Simulation summary

We ran r²SCAN on RbBr3 (rubidium tribromide) (P-1) (in the KBr3 lattice) (remark: without LO-TO splitting) and found that its highest Γ-point phonon frequency is 165 cm⁻¹.
We ran PET-OMat-S (machine-learned potential) on Sr2Mg2Au2SiGe3 (C2) and found that its heat of formation is -0.53 eV/atom.
We ran HSE06 on RbK3Ag4Se4 (I4mm) and found that its highest Γ-point phonon frequency of the simulation cell is 141.1 cm⁻¹ and its mixing energy relative to KAgSe and RbAgSe in the P4/nmm structure is 2.392 meV/atom.
We ran HSE06 on Rb2Cu2HfS4 (C222) (under uniaxial strain of -1.5% in the [001] direction) and found that its lattice parameter a is 5.782 Å, its length of lattice vector b is 13.57 Å, its c-axis lattice parameter is 5.679 Å, its calculated density is 4.508 g/cm³, its average nearest-neighbor distance is 2.634 Å and its distance from hafnium to the closest atom in its first coordination shell is 2.378 Å.
We ran GLLB-SC on Pd2Cl5F3 (Cm) and found that its calculated minimum vertical band gap is 0.889 eV.
We ran r²SCAN on Ag2SnCdCl6 (R3) and found that its heat of formation is -0.98 eV/atom.
When ScNb2Pt6Ni3 (C2/m) is calculated with SevenNet-l3i5 (machine-learned potential), the K0 is 207 GPa.
We ran MS-PBEl on body-centered cubic elemental tantalum (under uniaxial strain of -1.2% in the [111] direction) and found that its electronic density of states near the Fermi level (within about 0.2 eV) is 1.319 states/eV per atom, its Fermi velocity averaged over the Fermi surface is 6.145 10⁵ m/s, its direction-averaged ωp is 9.171 eV, its intraband plasma energy for polarisation parallel to the basal plane is 9.170 eV, its Drude plasma energy ħω_p along the c axis is 9.173 eV and its orientationally averaged ρλ figure of merit is 4.120 10⁻¹⁶ Ω m². Experimentally, unstrained Ta (Im-3m) has a plasma energy of 6.2 eV and a plasma energy of 7.2 eV (295 K, Drude fit).